Simulation summary

Q: What does DFT-PBEsol give for SnSi3 (P-4m2, #115) (remark: without LO-TO splitting)?
A: The highest phonon wavenumber at q = 0 (without LO–TO splitting) is 454 cm⁻¹.

Q: What does DFT-PBEsol give for GaAlPSb (P3m1, #156) (remark: without LO-TO splitting)?
A: The highest phonon wavenumber at q = 0 (without LO–TO splitting) is 416 cm⁻¹.

Task: estimate the DFT-PBEsol result for ScGaN2 (P4/mmm, #123) (+1.6% [110] uniaxial strain, lateral dimensions fixed).
Answer: strain energy per atom 2.872 meV/atom and uniaxial normal stress (compression negative) 5.289 GPa

Task: estimate the DFT-PBE result for Ba2HfZrO6 (P4/mmm) (at 12 GPa).
Answer: atomic volume 14 Å³/atom

Task: estimate the DFT (LDA) result for GaBNP (P3m1, #156) (pressure: 0.5 GPa).
Answer: computed energy gap 0.0 eV

Q: What does WC give for HfSiC2 (R3m) (+2.25% biaxial strain in the (0001) plane)?
A: The computed direct band gap is 1.307 eV.

Q: What does HSEsol give for Ga2AlAs3 (Imm2) (+1.6% biaxial strain in the (001) plane, other dimensions held)?
A: The computed direct band gap is 1.349 eV.

Q: What does SevenNet-0 (machine-learned potential) give for stannite Cu2ZnGeS4?
A: The atomic volume is 19 Å³/atom.

Task: estimate the PBE+D3(BJ) result for GaPS2Te2 (C2, #5).
Answer: ΔH_f -0.2 eV per atom

Q: What does PET-MAD-S 1.6+D3(BJ) (machine-learned potential) give for InGa7P8 (P3m1)?
A: The ΔH_f is -0.5 eV per atom.

Q: What does revPBE give for BaPd2PAs (P4mm, #99) (sheared by +3% between the [001] and [100] axes)?
A: The density of electronic states g(E) within roughly 0.2 eV on either side of the Fermi level is 0.364 states/eV per atom.

Q: What does DFT-PBEsol give for InGaO3 (R3c)?
A: The unit cell dimension a is 5.261 Å, the unit cell dimension c is 13.80 Å, the D_calc is 7.003 g/cm^3, the ⟨d_NN⟩ is 1.978 Å, the distance from gallium to the closest atom in its first coordination shell is 1.944 Å and the largest Ga–ligand distance in the first coordination shell is 2.101 Å.

Task: estimate the DFT-PBEsol result for 8H-ZnS (P63mc) (at 6 GPa).
Answer: unit cell dimension a 3.705 Å, unit cell dimension c 24.25 Å, D_calc 4.490 g/cm^3, ⟨d_NN⟩ 2.270 Å, distance from sulfur to the closest atom in its first coordination shell 2.269 Å and largest S–ligand distance in the first coordination shell 2.274 Å
In the lab, ZnS (8H, P63mc) at ambient pressure shows a = 3.82, c = 24.96 Å. In the lab, ZnS (wurtzite, P63mc) at ambient pressure shows a density of 4 g/cm³ (specific gravity).

Q: What does GFN1-xTB (tight binding) give for Al5P4As (I-4) (on the lattice of Al5P4Sb)?
A: The lowest Γ-point phonon frequency excluding acoustic modes (imaginary reported as negative) is 115.8 cm⁻¹.

Task: estimate the DFT-PBEsol result for a sheet of GeBiSbTe4 (-1.5% uniaxial strain along a shortest lattice vector).
Answer: strain energy per atom 1.374 meV/atom and uniaxial stress (tension positive) -1.278 N/m

Q: What does SevenNet-l3i5 (machine-learned potential) give for Zr3Si3N8 (R3)?
A: The atomic volume is 12 Å³/atom.

Q: What does SevenNet-0 (machine-learned potential) give for hcp Fe (pressure: 6 GPa)?
A: The atomic volume is 10 Å³/atom.
As measured, Fe (Im-3m) at ambient pressure has a volume of 11.70 Å³/atom (8 K, diffraction).

Task: estimate the GW (G0W0 from PBE) result for Sc2InN3 (P-3m1, #164) ((0001) biaxial strain, ε = +2.4%).
Answer: computed direct band gap 3.139 eV

Task: estimate the DFT-r2SCAN result for an atomically thin sheet of GeSnS2Se2.
Answer: computed energy gap 0.7 eV

Task: estimate the DFT-PBE result for hexagonal La2O3 (P-3m1).
Answer: lowest Γ-point phonon frequency excluding acoustic modes (imaginary reported as negative) 97.02 cm⁻¹

Q: What does DFT-PBEsol give for Ti2YScO6 (P3m1)?
A: The density of electronic states g(E) within roughly 0.2 eV on either side of the Fermi level is 0.449 states/eV per atom, the spin polarization around the Fermi energy is 83.62 % and the highest spin magnetic moment among all atomic sites is 0.667 μ_B.

Q: What does PET-OMat-S (machine-learned potential) give for NaGa4 (I4/mmm, #139) (+1% [001] uniaxial strain, lateral dimensions fixed) (remark: without LO-TO splitting)?
A: The highest phonon wavenumber at q = 0 (without LO–TO splitting) is 219 cm⁻¹.

Task: estimate the DFT-PBE result for GaAlN2O8 (C2, #5) ((001) biaxial strain, ε = -1.6%).
Answer: unit cell dimension a 6.134 Å, b lattice parameter 6.353 Å, unit cell dimension c 6.699 Å, D_calc 3.215 g/cm^3, ⟨d_NN⟩ 1.457 Å and distance from gallium to the closest atom in its first coordination shell 1.872 Å

Task: estimate the vdW-DF result for Ta2O5 (Pmmn, #59) (+2.25% (001) biaxial strain, out-of-plane dimension fixed).
Answer: effective mass of electrons 0.43 m₀